BeZnO₂ in Cm by DFT-PBE -> mean electronic relative permittivity 3.806, long-wavelength refractive index (mean over directions) 1.951
germanium oxide (GeO₂) in P6₃/mmc by DFT-PBEsol -> volume 21.5 Å³/atom [observed: GeO2 (P42/mnm): volume = 9.26 Å³/atom (diffraction)]
zinc-blende CdSe in F-43m by DFT-PBE -> lattice constant a 6.196 Å, density 5.345 g/cm³, mean distance to the nearest neighbour 2.683 Å, mean distance from Se to its 4 nearest neighbours 2.683 Å [observed: a = 6.05 Å (sphalerite, 298 K), density = 5.66 g/cm³ (zinc blende)]
In₄Se₃S in Cm, 2D sheet, layer number N = 1 by r2SCAN+D4 (remark: doubtful) -> ionization potential 6.35 eV
HgZnSe₂ (112̄0) in P3m1, 4.1 Å slab by DFT-PBE -> electron affinity 3.49 eV
SnGe₃ in P6₃mc, neutral germanium vacancy (V_Ge) (next to 1 Ge and 3 Sn), calculated in a cell of 32 atoms by WC -> density of states within about 0.4 eV of the Fermi level 0.218 states/eV per atom
Cd₄HgSSe₄ (112̄0) in R3m, 4.3 Å slab by DFT-PBEsol -> electron affinity 3.93 eV
WTeS in C2/m by DFT-r2SCAN (remark: doubtful) -> electron effective mass 0.47 m_e
ScBC (112̄0) in P6₃/mmc, 5.8 Å slab by DFT (LDA) -> calculated band gap 0.00 eV
Al₃GaO₆ in Cm, neutral aluminum vacancy (V_Al) (site 2 of 3), calculated in a cell of 30 atoms by DFT-r2SCAN -> net spin moment of the cell 3 μB, largest spin moment on one atom 0.737 μB
Li₆AgZn (101̄0) in R3̄m, 3.9 Å slab by DFT-PBEsol -> density of states within about 0.2 eV of the Fermi level 0.466 states/eV per atom
Ti4PdPt3Sn2Si2 in Cmm2 by DFT-r2SCAN -> electron effective mass 1.84 m_e
Sc2Ge2Te5 in P-3m1, neutral Ge-on-Te antisite (next to 6 Ge), 36-atom cell, from the pure elements by DFT (LDA) (remark: doubtful: it includes the strain energy of another functional's geometry) -> formation energy 1.45 eV
ScInN2, (11-20) film, about 7 Å thick by HSEsol -> ionization potential 5.27 eV
Al₂Fe₂Co in C2/m by DFT-PBE -> magnetic moment 1.13 μB/atom
Sn2SiGeO8 in Immm by DFT-r2SCAN (remark: doubtful: it includes the strain energy of another functional's geometry) -> formation energy -2.06 eV/atom
HfZrTiN3 in Imm2, (010) surface, 4.4 Å film by DFT-PBE -> density of states within about 0.2 eV of the Fermi level 0.465 states/eV per atom
α-quartz silicon dioxide (0001), 5.5 Å slab by PBE+D3 (remark: doubtful: it includes the strain energy of another functional's geometry) -> surface energy 2.23 J/m2 [observed: SiO2 (quartz, P3121): mean surface energy = 0.78 J/m² (powder)]
Sn₂GeSeTe₂ in P3m1 by PET-MAD-S 1.6 (machine-learned potential) -> shear modulus (Hill average) 17.67 GPa, Young's modulus (Hill average) 43.52 GPa, elastic constant C11 66.11 GPa, elastic constant C12 15.96 GPa, elastic constant C13 19.95 GPa, elastic constant C33 25.22 GPa
BiSbSeTe₂, substitutional lead on the bismuth site (Pb_Bi) in a sheet, site fraction 1/4 by DFT (LDA) -> work function 5.33 eV
alpha-aluminium oxide (0001), 6.6 Å slab by DFT-PBE -> ionization potential 6.86 eV
Al₂GaB₃N₃P₃ (101̄0) in P31m, 4.8 Å slab by DFT-PBE -> electron affinity 3.94 eV
Ti2CSi in Pmc21, (010) surface, 14.1 Å film by DFT-r2SCAN -> surface energy 2.27 J/m2
Na₂LiSbO₄ in P6̄m2, neutral oxygen vacancy (V_O) (next to 1 Sb), (0001) biaxial strain ε = -1% (indexed on the ordered crystal's axes), 32 atoms per cell, elemental reference states by DFT-PBEsol -> formation energy 1.26 eV